Pb2AlNbO6 (space group P4/mmm), under biaxial strain of +2% in the (001) plane / DFT-LDA / calculated E_g^dir 0.797 eV
ZrNb2TaSi8 (space group C222) / WC (remark: doubtful: it includes the strain energy of another functional's geometry) / E_f -0.60 eV per atom
CaCdBr4 (space group P2/m), +3% strain along the [001] axis, no transverse cell relaxation / HSE06@PBE / calculated E_gap 4.06 eV
NbSSe, sheet / DFT (PBE) / D(E) averaged from about 0.2 eV below to about 0.2 eV above E_F 0.940 states/eV per atom
SnO (space group Fm-3m) / MACE-MPA-0 (machine-learned potential) (remark: doubtful: it includes the strain energy of another functional's geometry) / total-energy difference E − E_Cmce 366.2 meV/atom
Sr2RuSnO6 (space group I4/m) / DFT-LDA (remark: not the ground state) / net magnetic moment μ 0.20 μB per atom
SrRu2HfO6 (space group Fm-3m) / DFT (PBEsol) / calculated density 8.105 g/cc / mean nearest-neighbour distance 2.093 Å / lattice parameter a 7.733 Å / ⟨d⟩ from the Hf site to its 12 NNs 2.734 Å
InGaN2 (space group P3m1), at a pressure of 9 GPa / PBE0@PBE / calculated E_gap 2.24 eV; vs measured: In0.5Ga0.5N (alloy, wurtzite, P63mc): band gap = 1.75 eV (film, 295 K, optical absorption)
4H-SiC / revPBE / electron effective mass m* 0.35 m_0; vs measured: electron mass = 0.4 m_e (4H, per valley with 3 valleys, used for Richardson constant on (0001))
WMo3S8 (space group Imm2), +3.6% shear strain between [100] and [001] / PBE+D3(BJ) / mean nearest-neighbour distance 2.387 Å / shortest Mo–X distance (X in the first shell) 2.385 Å / longest Mo bond length in the first coordination shell 2.415 Å
Ba2YNbO6 (space group Fm-3m), constrained to the Ba2ScNbO6 lattice / r2SCAN0 / calculated E_gap 5.71 eV; vs measured: unstrained Ba2YNbO6 (Fm-3m): band gap = 3.8 eV (powder, diffuse reflectance)
CuPt-ordered GaAlAs2 (space group R3m), uniaxially strained by -2.25% along [0001] / DFT (PBE) (remark: without LO-TO splitting) / highest Γ-point phonon frequency 363 cm^-1
AlInO3 (space group R3c) / DFT (PBEsol) / C13 92.35 GPa / C33 251.0 GPa / C44 93.61 GPa
MoGe2C3 (space group P63mc), constrained to the MoSi2C3 lattice / r2SCAN meta-GGA / D(E) averaged from about 0.4 eV below to about 0.4 eV above E_F 0.220 states/eV per atom
Mn2PtNi5 (space group P4/mmm) / DFT (PBEsol) / E_f -0.14 eV per atom
cubic ReO3, +2% strain along the [001] axis, no transverse cell relaxation / MACE-MPA-0 (machine-learned potential) / strain energy 9.375 meV/atom / stress along the uniaxial loading direction (positive for tension) 10.68 GPa